Calculated properties

ordered Hf0.5Zr0.5O2(001) (space group P21), 15.9 Å thick layer; HSE06@PBE; calculated band gap 4.23 eV
CdO6Sn2Zn (space group R3), point defect In(Sn) (site 2 of 2), substitution level 1/8; PBE; net spin moment of the cell 0.999 μB; largest spin moment on one atom 0.083 μB
Pt2SSe5Sn (space group Cm); PBE+D3(BJ); energy of formation -0.39 eV/atom
MgZn3S2Se2 (space group P3m1); PBE; volume 22.6 Å³/atom
tungsten digermanide (WGe2) (space group I4/mmm), (100) slab, 5.0 Å thick layer; r2SCAN (remark: doubtful); density of states within about 0.2 eV of the Fermi level 0.488 states/eV per atom
ClCsIRb(11-20) (space group R3m), 10.2 Å thick layer; PBE; electron affinity 1.63 eV
Mg2O10SnTi3 (space group Cm); LDA; density 4.269 g/cm³; mean distance to the nearest neighbour 1.900 Å; lattice constant a 9.797 Å; lattice constant b 3.749 Å; lattice constant c 9.975 Å; β of the conventional cell 90.92 °
strontium selenide (SrSe) (space group I4/mmm), ε_biaxial = +3%, strain plane (001); PBEsol; lattice constant a 4.512 Å; lattice constant c 6.152 Å
chromium monosilicide (CrSi) (space group P213); PET-OMat-S (machine-learned potential); volume 12.1 Å³/atom; vs measured: volume 12.33 Å³/atom (diffraction)
C1b MnNiSb(110), 8.3 Å thick layer; PBE; mean distance to the nearest neighbour 2.492 Å; distance between the film's outermost nuclei 6.487 Å; shortest distance between two atoms 2.397 Å
Cl12Cs4GeSn (space group R-3m); PBEsol; mean electron mass 0.61 m_e
tungsten disulfide (WS2), neutral point defect V(W) in a sheet, supercell of 36 atoms; PBE; electron affinity 5.17 eV
ReSTe(001) (space group F-43m), 15.1 Å thick layer; PET-OMat-S (machine-learned potential); surface energy 0.56 J/m2
Al3AsGa2Sb4 (space group Cm); r2SCAN; hole mass (harmonic mean over directions) 0.153 m_e; energy of mixing from Ga5AsSb4 and Al5AsSb4 in the Cm structure 6.548 meV/atom
Cd3F2Br4 (space group I4/mmm), (100) surface, 4.0 Å film; PBEsol; mean distance to the nearest neighbour 2.374 Å; distance between the film's outermost nuclei 3.632 Å; shortest distance between two atoms 1.920 Å
tetragonal hafnium oxide(100), 10.8 Å thick layer; PBE0@PBE; electron affinity 1.13 eV; vs measured: HfO2 (phase not stated): electron affinity 2.7 eV